DFT results

optB88-vdW predicts that HfSnS₄ (P-3m1, no. 164) has a theoretical direct band gap of 1.652 eV.
GW (G0W0@PBE) predicts that ordered Sc₀.₅In₀.₅N (P4/mmm, no. 123) (+3% uniaxial strain along [001]) has a theoretical direct band gap of 1.357 eV.
r2SCAN meta-GGA gives w-AlN (+2% uniaxial strain along [11-20]) a theoretical direct band gap of 4.777 eV. As measured, unstrained AlN (2H, P63mc) has a band gap of 6.2 eV (direct).
r2SCAN meta-GGA predicts that ordered Sn₀.₅Si₀.₅O₂ (Cmmm, no. 65) (-0.8% uniaxial strain along [100]) has a theoretical direct band gap of 3.055 eV.
r2SCAN meta-GGA predicts that defect chalcopyrite HgGa₂Se₄ (-1% biaxial strain in the (001) plane) has a theoretical direct band gap of 1.399 eV. When unstrained HgGa2Se4 (thiogallate, I-4) is measured, the smallest direct gap is 1.95 eV (300 K, optical).
GW (G0W0@PBE) predicts that zinc-blende GaAs (F-43m) has a theoretical direct band gap of 0.934 eV. Measurements on GaAs (F-43m) find a band gap of 1.4 eV (300 K).
GW (G0W0@PBE) gives rutile MgF₂ (+1% biaxial strain in the (001) plane, other dimensions held) a theoretical direct band gap of 11.24 eV. In the lab, unstrained MgF2 (P42/mnm) shows a band gap of 12.4 eV (reflectance).
HSE06@PBE gives AsTaF₈ (Cmmm, no. 65) a theoretical direct band gap of 4.528 eV.
DFT (PBE) gives PbTiO₃ (Pm-3m, no. 221) (at 20 GPa) a theoretical direct band gap of 1.527 eV.
rSCAN predicts that Ta₃VN₄O₄ (Cm, no. 8) has a theoretical direct band gap of 1.582 eV.
r2SCAN+rVV10 gives BeBrCl (Pbam, no. 55) a theoretical direct band gap of 6.379 eV.
HSE06@PBE gives ordered Cd₀.₅Zn₀.₅Te (R3m, no. 160) a theoretical direct band gap of 1.361 eV.
PBE+D3(BJ) gives RbCdBr₃ (Pm-3m, no. 221) a theoretical direct band gap of 1.268 eV.
PBE0@PBE gives CaGa₂As₂ (P2₁/c, no. 14) (on the lattice of BaGa2As2) a theoretical direct band gap of 2.239 eV.
DFT (PBEsol) predicts that ordered Al₀.₅In₀.₅N (R-3m, no. 166) has a theoretical direct band gap of 2.385 eV. In the lab, Al0.5In0.5N (alloy, wurtzite, P63mc) shows an optical gap of 2.56 eV (film, sputtered on sapphire, degenerate n-type 10^20-10^21 cm-3, Burstein-Moss shifted).
revTPSS predicts that Cd₃ZnS₃Se (R3m, no. 160) (+2.4% biaxial strain in the (10-10) plane) has a theoretical direct band gap of 1.093 eV.
HSE06 hybrid DFT predicts that YScAl₂N₄ (Pmm2, no. 25) (-4.5% uniaxial strain along [100], other dimensions held) has a theoretical direct band gap of 1.819 eV.
PBE0@PBE predicts that GaAlAs2 (P3m1) has a theoretical direct band gap of 2.128 eV.
HSE06@PBE predicts that Rb2Se (P63/mmc) (at 0.5 GPa) has a theoretical direct band gap of 2.463 eV.
DFT (PBEsol) gives hexagonal Li3Sb (P63/mmc) (at 1.5 GPa) a theoretical direct band gap of 1.886 eV. In the lab, Li3Sb (Fm-3m) shows a smallest direct gap of 3.1 eV (film, optical).
HSE06 hybrid DFT gives B3 BeSe a theoretical direct band gap of 5.370 eV. In the lab, it shows a smallest direct gap of 5.5 eV (zincblende, direct gap at zone centre).
PBE+D3(BJ) predicts that InGaAlSb₃ (Imm2, no. 44) has a theoretical direct band gap of 0.259 eV.
PBEsol0 predicts that cubic GaSb has a theoretical direct band gap of 0.835 eV. Experiment gives it a band gap of 0.75 eV (zincblende, 300 K, direct).
DFT (PBEsol) gives 2H-CuAlO2 (P63/mmc) a theoretical direct band gap of 2.455 eV.
r2SCAN meta-GGA predicts that CsRbClI (P4mm, no. 99) (-2.4% biaxial strain in the (001) plane) has a theoretical direct band gap of 4.765 eV.
GW (G0W0@LDA) predicts that zinc-blende GaP (F-43m) has a theoretical direct band gap of 2.311 eV. Experimentally, GaP (F-43m) has a smallest direct gap of 2.78 eV (zincblende, 300 K).
DFT (PBE) predicts that Ag₂AlInTe₄ (I-4, no. 82) (+0.8% biaxial strain in the (001) plane) has a theoretical direct band gap of 0.513 eV.
GW (G0W0@PBE) predicts that BAlN2 (P3m1) has a theoretical direct band gap of 6.471 eV.
HSE06 hybrid DFT predicts that hexagonal La2O3 (P-3m1) (+3% biaxial strain in the (0001) plane) has a theoretical direct band gap of 5.401 eV. When La2O3 (C-form, Ia-3) is measured, the optical gap is 5.6 eV (film, onset of strong absorption, UV absorption edge).
DFT (PBEsol) gives Li8HfO6 (R-3) (+1.2% biaxial strain in the (11-20) plane) a theoretical direct band gap of 5.539 eV.
DFT (PBEsol) predicts that Ga4P2AsSb (Pmm2) (+1% biaxial strain in the (100) plane) (remark: doubtful: the gap is so narrow that the bands may be crossed or inverted) has a theoretical direct band gap of 0.024 eV.
r2SCAN meta-GGA predicts that 2H-AlP has a theoretical direct band gap of 2.883 eV. Measurements on AlP (zincblende, F-43m) find a smallest direct gap of 3.62 eV (298 K).